First-principles data

When Ag (space group Fm-3m) is calculated with r2SCAN, the C44 is 45.12 GPa. In experiments on Ag (Fm-3m), the C44 is 44.8 GPa (single crystal, 293 K, ultrasonic).
We ran WC on Mn5Ge3 (space group P63/mcm) (on the lattice of Mn5Si3) and found that its magnetic moment is 1.54 μB per atom. When unstrained Mn5Ge3 (D8_8, P63/mcm) is measured, the saturation moment per atom is 1.56 μB (0 K).
When orthorhombic Fe2MnNi5Pd4 (space group Pmm2) is calculated with PET-OMat-S (machine-learned potential), the softest optical mode frequency at q = 0 (negative if unstable) is 84.92 1/cm.
We ran PET-OMAD-S (machine-learned potential) on monoclinic S2Se3Sn6Te (space group Cm) and found that its B0 is 30 GPa.
When monoclinic HfO2 (space group P21/c) (+2% uniaxial strain along [010]) is calculated with PBE, the mean atomic volume is 11.9 Å³ per atom. In experiments on unstrained HfO2 (P21/c), the volume is 11.53 Å³/atom (diffraction).
When BaSrHf2O6 (space group Fm-3m) (-3.6% biaxial strain in the (001) plane) is calculated with r2SCAN, the direction-averaged in-plane stress σip (positive for tension) is -17.96 GPa.
We ran PBEsol on tetragonal AlP2Sc (space group P4/mmm) and found that its B0 is 101 GPa.
When β-ClCu (under uniaxial strain of +2% in the [1-100] direction) is calculated with GFN1-xTB (tight binding), the mean atomic volume is 21.0 Å³ per atom. Experimentally, unstrained ClCu (P63mc) has a volume of 21.25 Å³/atom (diffraction).
We ran PBEsol on Pb2ZrTiO6 (space group Pmm2) (+1% biaxial strain in the (001) plane, other dimensions held) (remark: doubtful) and found that its conduction-band effective mass is 1.06 m0.
When YSb (space group F-43m) is calculated with PET-OMat-S (machine-learned potential), the mean atomic volume is 42.1 Å³ per atom. As measured, YSb (Fm-3m) has a volume of 29.28 Å³/atom (diffraction).
When pyrochlore Lu2O7Zr2 is calculated with MACE-MPA-0 (machine-learned potential), the polycrystalline longitudinal sound velocity is 6.137 km/s, the transverse wave speed cT in a polycrystalline solid is 3.409 km/s and the ΘD (elastic) is 481.0 K.
When tetragonal Ba2HfO6Ti (space group P4/mmm) (at 1.5 GPa) is calculated with PBEsol, the unit cell dimension a is 4.064 Å, the unit-cell edge length c is 8.062 Å, the ρ_calc is 7.444 g/cc, the average nearest-neighbor distance ⟨dNN⟩ is 2.160 Å and the mean bond length between the Ti site and its 6 nearest neighbours is 2.001 Å.
When monoclinic CoPdSi2 (space group P21/m) is calculated with PET-OMat-S (machine-learned potential), the heat of formation is -0.53 eV per atom.
We ran HSE06 on Sc2BiO4Br (space group P4/mmm) and found that its calculated band gap is 3.48 eV.
We ran vdW-DF-cx on Ta5C2N3 (space group R-3m) (at 8 GPa) and found that its calculated band gap is 0.00 eV.
We ran r2SCAN on MgB2Ge2 (space group Pnnm) (remark: doubtful) and found that its density of states N(E) averaged over approximately EF ± 0.2 eV is 0.090 states/eV per atom.